orthorhombic CdSb4Zn (F222) by PBE → arithmetic mean of the Voigt and Reuss shear moduli 16.08 GPa, Young's modulus (Voigt–Reuss–Hill average) 41.13 GPa, Poisson's ratio νH in the Hill approximation 0.279, polycrystalline longitudinal sound velocity 2.954 km/s, aggregate shear-wave velocity VS 1.636 km/s, Debye temperature (elastic) 173.4 K
monoclinic Ga3In5P8 (C2) by PBE (remark: doubtful: it includes the strain energy of another functional's geometry) → ΔHf -0.1 eV per atom
TiWO5 (I4mm), on the lattice of HfWO5 by PBEsol (remark: doubtful) → CBM effective mass 0.40 mₑ
monoclinic Mo3W2 (C2/m), uniaxial strain ε = -0.75% along [100] by EAM (force field) → elastic strain energy 1.040 meV/atom, uniaxial stress (tension positive) -2.803 GPa
akimotoite (MgSiO3) (R-3), -1.5% biaxial strain in the (0001) plane by PBE → average volume per atom 9 A^3/atom [experimental value: unstrained MgSiO3 (R-3): volume 8.75 Å³/atom (diffraction)]
tetragonal GeHfO4 (I-4m2) by AM05 → static dielectric constant κ 12
TiSe2, sheet by HSE03 → calculated band-gap energy 0.0 eV
Ga2PI (P3m1) by MS2 (remark: doubtful) → density of states within about 0.4 eV of the Fermi energy 0.024 states/eV per atom
tetragonal Cu2HfMgTe4 (I-4) by PET-MAD-S 1.6 (machine-learned potential) → ΔHf -0.5 eV per atom
orthorhombic Mg3MnSeTe3 (Amm2), under 4 GPa pressure by MACE-MPA-0 (machine-learned potential) → average volume per atom 30 A^3/atom
cuprite Cu2O, (110) in-plane biaxial strain of +2.4% by PBE (remark: doubtful: the gap is so narrow that the bands may be inverted) → hole eff. mass (directional harmonic avg.) 0.412 mₑ [experimental value: unstrained Cu2O (cuprite, Pn-3m): hole mass 0.575 m_e (time-resolved cyclotron resonance)]
orthorhombic Al2As2BiIn2Sb (Pmm2), uniaxial strain ε = -2% along [010] by PET-OMat-S (machine-learned potential) → elastic strain energy 2.388 meV/atom, uniaxial stress (tension positive) -1.247 GPa
orthorhombic IrPtW2 (Pmm2) by revTPSS → average volume per atom 15 A^3/atom
SnWO5 (Pmn21) by PBE0@PBE → calculated band-gap energy 3.3 eV
hexagonal As2Ba (P6/mmm), in the BaSi2 lattice by PBE+D3 (remark: doubtful) → mean carrier speed at the Fermi energy 6.958 10⁵ m/s
rhombohedral Al3InO8Zn2 (R-3m) by r2SCAN → calculated direct band gap 3.616 eV